Computed values

r²SCAN run on MnRhH2 (space group P4/mmm, #123) finished: volume = 8 Å³/atom
HSE06 run on CuMnTeO6 (space group P4_2nm, #102) finished: volume = 10 Å³/atom
HSE06+D3 run on NaBiS2 (space group C2/c) finished: volume = 22 Å³/atom
r²SCAN run on Ba2FeMoO6 (space group I4/mmm, #139) finished: volume = 13 Å³/atom; vs experiment: Ba2FeMoO6 (Fm-3m): volume = 13.13 Å³/atom (diffraction)